Compound; Symmetry; Case; Functional; Remark; Result; lab value
Zr2GaSb3; P-4m2, #115; +3.6% shear, axes [100] and [001]; r2SCAN; -; "mean distance to the closest neighbouring atom 2.908 angstrom; shortest Sb nearest-neighbour distance 2.777 angstrom; longest center-to-vertex distance in the Sb coordination polyhedron 3.537 angstrom"; -
GaAl3N3P; Cm; -; HISS; -; calculated VBM–CBM gap 1.24 eV; -
NiAs-type titanium arsenide; -; pressure: 6 GPa; optB88-vdW; -; "near-Fermi-level density of states (DOS, window half-width ≈ 0.2 eV) 0.811 states/eV per atom; mean carrier speed at the Fermi energy 2.951 10⁵ m/s"; -
Ga2AlPAs2; P3m1; +1.5% biaxial strain in the (0001) plane, other dimensions held; evGW0@r2SCAN; -; calculated VBM–CBM gap 1.88 eV; -
Al3BP3As; Pmm2, #25; -; BEEF-vdW; -; mean atomic volume 19.1 Å3/atom; -
ZrSSe; P2_1/m, #11; biaxial ε∥ = +0.75%, (100) plane; rVV10; -; "energy relative to the unstrained structure 1.158 meV per atom; direction-averaged in-plane stress σip (positive for tension) 0.989 GPa"; -
Nb3Mo2WB6; C2, #5; -; MACE-MPA-0 (machine-learned potential); -; "G_VRH 191.0 GPa; Young's modulus (Voigt–Reuss–Hill average) 481.5 GPa; Poisson's ratio νH in the Hill approximation 0.261; longitudinal sound velocity vl (polycrystalline) 8.057 km/s; shear sound speed (polycrystalline) 4.584 km/s; ΘD (elastic) 683.1 K"; -
Ca2SrI6; P-62m, #189; -; r2SCAN; -; calculated direct band gap 3.594 eV; -
Ga2SnSi3O11; P1, #1; -; rVV10; -; bulk modulus B 46 GPa; -
K2MgCdAs2; P-4m2, #115; -; PET-OMAD-S (machine-learned potential); -; mean atomic volume 26.4 Å3/atom; -
Rb4SeSO6; P3m1, #156; -; PBEsol; -; formation energy from the elements -1.64 eV/atom; -
Y6Al2O; Fm-3m, #225; -; r2SCAN; without LO-TO splitting; maximum zone-center phonon frequency (no LO-TO splitting) 362 cm^-1; -
K2GaCoO4; Pm; -; LC-ωPBE; -; calculated VBM–CBM gap 9.31 eV; -
Ba2TcH7; Cm; -; PET-OMat-S+D3(BJ) (machine-learned potential); without LO-TO splitting; maximum zone-center phonon frequency (no LO-TO splitting) 1976 cm^-1; -
Lu4Se5S; Pm, #6; -; HSE06; -; formation energy from the elements -2.05 eV/atom; -
cadmium tin phosphide chalcopyrite; -; +4.5% shear, axes [110] and [001]; r2SCAN; -; lowest optical phonon frequency at Γ (imaginary shown as negative) 59.49 cm^-1; -
SnGe7C4; P3m1, #156; +1% strain along the [11-20] axis, no transverse cell relaxation; MS-B86bl; -; near-Fermi-level density of states (DOS, window half-width ≈ 0.4 eV) 0.144 states/eV per atom; -
MnPbAl2; I4/mmm, #139; -; LDA; without LO-TO splitting; maximum zone-center phonon frequency (no LO-TO splitting) 252 cm^-1; -
Sc7GaN8; Cmmm, #65; -; PET-OMat-S (machine-learned potential); -; lowest optical phonon frequency at Γ (imaginary shown as negative) 102.3 cm^-1; -
MgTaGe; P4/nmm, #129; -; HISS; -; near-Fermi-level density of states (DOS, window half-width ≈ 0.2 eV) 0.300 states/eV per atom; -
Cd3InAlS6; R3m, #160; -; rVV10; -; "G_VRH 11.66 GPa; Young's modulus (Voigt–Reuss–Hill average) 32.59 GPa; elastic stiffness coefficient c11 65.51 GPa; elastic stiffness coefficient c12 47.49 GPa; elastic stiffness coefficient c13 41.93 GPa; elastic stiffness coefficient c33 88.46 GPa"; -
beta-cristobalite silica; I-42d, #122; -; non-SCC DFTB (tight binding); -; mean atomic volume 14.1 Å3/atom; SiO2 (P3221): volume = 12.56 Å³/atom (diffraction)
CsK3Au2P2; Pm, #6; -; r2SCAN; -; electron effective mass 0.36 m0; -
BaSrPdGa; R3m; -; PBEsol; -; mean atomic volume 34.7 Å3/atom; -